How well do first-principles methods describe CsBaAsS4 (Pnma)?

Band gap
- calculated, r2SCAN+rVV10: 1.98 eV
- calculated, r²SCAN: 2.12 eV
- calculated, HSE: 2.75 eV
- experiment: 2.91 eV (orthorhombic, TlEuPS4 type, powder, 300 K, UV-vis diffuse reflectance)

Direct gap
- calculated, HSE: 2.75 eV
- calculated, r2SCAN+rVV10: 1.98 eV
- experiment: 2.97 eV (smallest direct gap, orthorhombic, TlEuPS4 type, powder, 300 K, UV-vis diffuse reflectance)

Volume
- calculated, r2SCAN+rVV10: 29.38 Å³/atom
- calculated, r²SCAN: 30.5 Å³/atom
- experiment: 29.52 Å³/atom (220 K, diffraction)